DFT results

r2SCAN run on Ni5Nb (space group P-1) finished: N(E) within ~0.4 eV of EF = 0.918 states/eV per atom
HSE06 run on SnZn3Si2O9 (space group C2) finished: ΔH_mix relative to ZnSiO3 (Amm2) and ZnSnO3 (Amm2) = -8.710 meV atom⁻¹
optPBE-vdW run on Sr5AgZn4 (space group P4/mmm), (101) surface, 11.2 Å film finished: work function Φ = 3.17 eV
MS0 run on ordered SrPt2Ga0.5Al1.5 (space group C222), point defect La_{Sr}, site fraction 1/6 (remark: doubtful: it includes the strain energy of another functional's geometry) finished: substitution energy E_sub = -0.78 eV
r2SCAN run on TlNaFr2F6 (space group Fm-3m), neutral point defect V_{Fr}, 40 atoms/cell (remark: doubtful: the cell's symmetry or starting geometry may have kept it from a lower structure) finished: largest atomic spin magnetic moment = 0.041 μB
HSE06 run on Zn5ScMg4(1 1 0) (space group P4/mmm), 6.9 Å thick film (remark: doubtful: it includes the strain energy of another functional's geometry) finished: specific surface energy = 0.87 J m-2
r2SCAN+rVV10 run on chalcopyrite CuGaS2 (space group I-42d), Ge substituting for S, 1 in 16 finished: computed maximum gap around the Fermi energy = 0.560 eV, computed energy of the lowest unoccupied state relative to the highest occupied state = 0.000 eV; vs measured: undoped CuGaS2 (chalcopyrite, I-42d): band gap = 2.43 eV (300 K)
PBEsol run on AlB2-type ZrB2(10-11), 8.6 Å thick film finished: specific surface energy = 3.16 J m-2
HISS run on Y3Ge2 (space group P4/mbm) finished: computed band-gap energy = 0.00 eV
HSE06 run on NbN (space group I41md) finished: computed band-gap energy = 0.89 eV; vs measured: NbN (δ, cubic, Fm-3m): band gap = 0 eV (a metal, no gap)
HSE06+D3(BJ) run on Bi2Sb4Se3Te6 (space group P3m1) finished: computed maximum gap around the Fermi energy = 0.410 eV, computed energy of the lowest unoccupied state relative to the highest occupied state = 0.410 eV
r2SCAN+SOC run on GaY2Te(0 0 1) (space group Cmcm), 10.3 Å thick film finished: work function Φ = 3.03 eV
B1WC run on TaLaBa2O6 (space group C2/m), point defect Sc_{Ta}, site fraction 1/4 (remark: doubtful: the k-mesh, or the interpolation on it, may be too coarse) finished: computed energy of the lowest unoccupied state relative to the highest occupied state = 0.000 eV
r2SCAN+rVV10 run on AlCo5NbTi (space group P4/mmm) finished: N(E) within ~0.4 eV of EF = 0.430 states/eV per atom, spin polarisation of the electronic states near the Fermi level = -11.76 %, largest atomic spin magnetic moment = 1.234 μB
PBEsol run on Co2Zr2Sc3(0 0 1) (space group C2/m), 22.3 Å thick film finished: N(E) within ~0.2 eV of EF = 1.244 states/eV per atom
rev-vdW-DF2 run on ordered BeGeP1.5As0.5 (space group C2), point defect B_{Be}, site fraction 1/8 (remark: doubtful: it includes the strain energy of another functional's geometry) finished: substitution energy E_sub = 1.36 eV
WC run on VTiO4(1 1 0) (space group Pmma), 6.6 Å thick film finished: N(E) within ~0.2 eV of EF = 0.289 states/eV per atom, spin polarisation of the electronic states near the Fermi level = 87.12 %, largest atomic spin magnetic moment = 1.369 μB
r2SCAN run on YRu2Ga2B (space group P4/mmm) finished: lattice parameter a = 4.158 angstrom, c lattice constant = 5.411 angstrom
r2SCAN run on Hf3Ni2Si2Ge2 (space group Cm) finished: N(E) within ~0.4 eV of EF = 0.365 states/eV per atom, ΔH_mix relative to Hf3Ni2Si4 (C2/m) and Hf3Ni2Ge4 (C2/m) = 10.73 meV atom⁻¹
AM05 run on Rb2ZrCl4Br2 (space group C2/m) finished: computed maximum gap around the Fermi energy = 3.065 eV, computed energy of the lowest unoccupied state relative to the highest occupied state = 3.065 eV; vs measured: Rb2ZrCl4Br2 (alloy, Fm-3m): optical gap = 3.78 eV (optical band gap)
LDA+SOC run on Bi2InSe4 (space group R-3m) finished: E_f = -0.32 eV per atom
r2SCAN-L run on Pb3SnSe4 (space group C2/m) (remark: doubtful: it includes the strain energy of another functional's geometry) finished: E_f = -0.44 eV per atom
r2SCAN+D3(BJ)-ATM+SOC run on Al5Mo (space group R-3c), point defect Cu_{Mo}, site fraction 1/8 finished: N(E) within ~0.4 eV of EF = 0.287 states/eV per atom
LDA run on In2PSb (space group Pm), neutral In vacancy (site 5 of 6), 24-atom cell finished: computed energy of the lowest unoccupied state relative to the highest occupied state = 0.000 eV